Calculated properties

With PBEsol, we obtain for Ti2MoGeSi5 (C2) a Debye temperature derived from elastic moduli of 691.8 K.

With r2SCAN, we obtain for ZnMgSSe (#160) (under 1.5 GPa pressure) a calculated band-gap energy of 2.28 eV.

Calculations on AlInSc3N5 (#44) with TASK (remark: doubtful) yield a me* of 0.44 m₀.

Calculations on PtNbHf2 (#225) with HSE06 yield a calculated band-gap energy of 0.00 eV.

Calculations on TiSnO3 (#11) (+2.4% (010) biaxial strain, out-of-plane dimension fixed) with DSH yield a calculated band-gap energy of 3.88 eV. As measured, unstrained TiSnO3 (R-3) has a band gap of 1.82 eV (powder, diffuse reflectance).

With r2SCAN, we obtain for Sn3Cd7 (#12) a calculated band-gap energy of 0.00 eV.

Calculations on NiCuP (#216) with WC yield a density of states within about 0.2 eV of the Fermi energy of 0.561 states/eV per atom and an average vF of 6.583 10⁵ m/s.

Calculations on SrMgCdInSn (C2) with vdW-DF-cx yield a density of states within about 0.4 eV of the Fermi energy of 0.261 states/eV per atom.

With MACE-MPA-0 (machine-learned potential), we obtain for GaAlBAs3 (Imm2) a lowest q = 0 optical phonon frequency ν_opt (minus sign if imaginary) of 75.26 cm⁻¹.

Calculations on InAgTi4N2 (#187) with PET-OMat-S (machine-learned potential) yield a lowest q = 0 optical phonon frequency ν_opt (minus sign if imaginary) of 64.61 cm⁻¹.

Calculations on GaRhIrSc (#119) with r2SCAN yield a calculated band-gap energy of 0.00 eV.

With LAK, we obtain for ZnCu2Sc3 (#123) (remark: doubtful: it includes the strain energy of another functional's geometry) a formation energy per atom of -0.28 eV/atom.

With r2SCAN, we obtain for CdCuAgGeSe4 (#82) a formation energy per atom of -0.39 eV/atom.

Calculations on TiAl2CaO6 (#146) with MS-PBEl yield a calculated band-gap energy of 3.58 eV.

With r2SCAN, we obtain for In2PAs (#12) a volume per atom of 27.4 Å^3/atom.

With r2SCAN, we obtain for ScInO2 (#166) a formation energy per atom of -1.87 eV/atom.